Computed values

Calculations on CrNi2Sn in Pm-3m with MS-PBEl (remark: not the ground state) yield a magnetic moment of 0.65 μB per atom.
Calculations on Co5Si6 in Immm with hybrid DFT (HSE06) yield a formation energy of -0.30 eV per atom.
With PBE+U, we obtain for CoGd10Sb4Sn in I422 a volume of 28.0 Å³ per atom.
Calculations on CoMo2Nb3 in Cmmm with DFT (r2SCAN) yield a volume of 16.1 Å³ per atom.
Calculations on monoclinic digallium trisulfide in Cc (+1.2% biaxial strain in the (001) plane) with DFT (r2SCAN) yield a volume of 22.3 Å³ per atom. Measurements on unstrained Ga2S3 (Cc) find a volume of 21.34 Å³/atom (294 K, diffraction).
Calculations on AuCdTi4 in Pmmn with DFT (r2SCAN) (remark: doubtful: it relaxed to a cell whose proportions differ from the given one's by over 8%) yield an elastic Debye temperature of 284.7 K.
Calculations on AgAlMgTe3 in Cm with hybrid DFT (HSE06) yield a calculated smallest direct gap of 1.643 eV.
Calculations on BaLaNiSbO6 in Cm (at 8 GPa) with DFT (r2SCAN) yield a volume of 12.4 Å³ per atom.
Calculations on Pt3S3SeTe2 in P3m1 (P3m1 order with 0% unlike pairs) with HSE06+D3(BJ) yield a density of states within about 0.4 eV of the Fermi level of 0.162 states/eV per atom.
With DFT-PBEsol, we obtain for Ag5CuSn2 in Pm (-1% uniaxial strain along [001]) a volume of 17.4 Å³ per atom.
Calculations on Au3Mg5 in Cmmm with hybrid DFT (HSE06) (remark: doubtful: it includes the strain energy of another functional's geometry) yield a formation energy of -0.48 eV per atom.
With PBEsol+SOC, we obtain for NiTa3 in Cmmm (at 8 GPa) a density of states within about 0.2 eV of the Fermi level of 0.954 states/eV per atom and a mean Fermi velocity of 3.808 10⁵ m/s.
Calculations on InSnTe in R-3m with optB88-vdW yield a volume of 37.1 Å³ per atom.
Calculations on AgAu8Pb2 in C2/m with PET-OMAD-S (machine-learned potential) yield a lowest optical phonon at the zone centre (negative if imaginary) of 34.23 cm⁻¹.
With r2SCAN+D3(BJ), we obtain for S4Se2SnTa2 in P3m1 (-1.2% biaxial strain in the (0001) plane) a density of states within about 0.2 eV of the Fermi level of 0.656 states/eV per atom, an energy relative to the unstrained cell of 4.521 meV/atom and a mean in-plane stress, positive in tension of -2.524 GPa.
Calculations on vacancy-ordered double perovskite Rb2SeBr6 in Fm-3m (at 2 GPa) with PET-OMAD-S (machine-learned potential) yield a volume of 28.7 Å³ per atom.